Pd2Co (Immm, orthorhombic), +2.25% biaxial (001) strain at constant perpendicular cell length by GGA-PBEsol -> net moment 0.89 μB/atom
MoN (I4/mmm, tetragonal), in the CrN lattice by GGA-PBEsol -> mean distance to the nearest neighbour 2.032 Å, mean distance from the Mo site to its 6 nearest neighbours 2.038 Å
CdZnPbHgS4 (Cm, monoclinic) by BEEF-vdW -> volume 27.0 Å³/atom
PbCuSc (P63mc, hexagonal) by PET-OMat-S (machine-learned potential) -> shear modulus (Hill average) 45.15 GPa, Young's modulus (Hill average) 113.0 GPa, elastic constant C11 142.8 GPa, elastic constant C12 62.34 GPa, elastic constant C13 42.41 GPa, elastic constant C33 112.6 GPa
Nb7Ta (Immm, orthorhombic) by GGA-PBEsol -> density of states within about 0.2 eV of the Fermi level 1.476 states/eV per atom
In3Sc6Cd2Mg (C2/m, monoclinic) by mBEEF -> energy of formation -0.44 eV/atom
Sc3LuC3 (Cc, monoclinic) by AM05 (remark: doubtful: it includes the strain energy of another functional's geometry) -> energy of formation -0.50 eV/atom
CS2 (Pnma) by r2SCAN+D3(BJ) (remark: doubtful) -> mean electron mass 1.47 m_e
CaAu2Al (P63/mmc) by PET-OMAD-S (machine-learned potential) -> volume 20.1 Å³/atom
Sr2LuSbO6 (C2/m) by WC (remark: doubtful: it includes the strain energy of another functional's geometry) -> energy of formation -2.80 eV/atom
TaZrMg2N4 (Cmmm, orthorhombic) by HSEsol+SOC -> calculated band gap 0.00 eV
CoVGe (I4mm, tetragonal) by r²SCAN -> volume 12.2 Å³/atom
CoCdF5 (Immm, orthorhombic), in the ferromagnetic phase by GGA-PBEsol -> density of states within about 0.4 eV of the Fermi level 0.551 states/eV per atom, spin polarisation near the Fermi level -69.15 %, largest spin moment on one atom 2.828 μB
MgCdSe2 (P3m1, trigonal) by SCAN -> hole mass (harmonic mean over directions) 0.498 m_e
Pb3SeTe2 (Cmmm, orthorhombic), pressure: 6 GPa by PET-OMat-S (machine-learned potential) -> volume 27.2 Å³/atom
Nb2LiKS6 (R3, rhombohedral), (10-10) plane strained biaxially by +3% by r²SCAN -> lattice constant c 23.93 Å, density 2.590 g/cm³, mean distance to the nearest neighbour 2.454 Å, shortest distance from K to its first shell of neighbours 3.314 Å, longest distance from K to its first shell of neighbours 3.376 Å, strain normal to the (10-10) plane -1.105 %
Au4Sc3 (I4/mmm, tetragonal) by HSE -> calculated band gap 0.00 eV
Ga4C2SSe (I-4, tetragonal) by MS2 -> hole mass (harmonic mean over directions) 0.285 m_e
Te2SeSO8 (Cm, monoclinic), uniaxial strain ε = +0.5% along [010] by PET-OMat-S (machine-learned potential) -> volume 16.4 Å³/atom
OsBaN3 (Pmc21, orthorhombic), in the BaFeN3 lattice by r²SCAN -> density of states within about 0.2 eV of the Fermi level 0.250 states/eV per atom
AlCu2AuMg4 (C2/m, monoclinic), strained +2.25% in shear between [100] and [010] by MS-B86bl -> density of states within about 0.2 eV of the Fermi level 0.277 states/eV per atom
AuNiAg2 (P4/mmm, tetragonal), pressure: 3 GPa by MVS (remark: doubtful: the average over energy may be far from the value at the Fermi level itself, and can even change the other way) -> density of states within about 0.2 eV of the Fermi level 0.586 states/eV per atom
C22H14N2 (P21/c, monoclinic) by r2SCAN+D3(BJ) (remark: doubtful) -> hole mass (harmonic mean over directions) 2.405 m_e
Pt3Ti3Ge2Si (Imm2, orthorhombic) by PBEsol+DMFT -> largest lasting moment of a d shell in the paramagnet 0.067 μB, largest instantaneous moment of a d shell 1.576 μB
PdOsSc2 (P4/mmm, tetragonal) by GGA-PBEsol -> lowest optical phonon at the zone centre (negative if imaginary) 120.7 cm⁻¹
L12 PtFe3 (Pm-3m, cubic) by PBEsol+DMFT -> largest lasting moment of a d shell in the paramagnet 2.264 μB, largest instantaneous moment of a d shell 2.638 μB
VOI (P2/c, monoclinic) by HSE -> net moment 0.00 μB/atom
In5AsSb4 (Cmmm, orthorhombic) by HSE -> density of states within about 0.2 eV of the Fermi level 0.367 states/eV per atom
Sb2O3 (P63mc, hexagonal), pressure: 12 GPa by HSE -> onset of strong absorption (10 per μm) 2.869 eV, reflectance at 589 nm 26.51 %, refractive index at 589 nm 3.113, extinction coefficient at 589 nm 0.164, refractive index at 193 nm 2.588, extinction coefficient at 193 nm 1.800; vs measured: Sb2O3 (Fd-3m) at ambient pressure: refractive index 2.087 (at 589 nm)
MoTa2Cd (P4/mmm, tetragonal), in the CdZr2Mo lattice by r²SCAN -> density of states within about 0.2 eV of the Fermi level 0.442 states/eV per atom
Sn2RuMnGd (I-4m2, tetragonal) by PET-OMat-S (machine-learned potential) -> volume 21.4 Å³/atom
NbRb3Te4 (I-43m, cubic) by GGA-PBEsol -> mean electron mass 0.76 m_e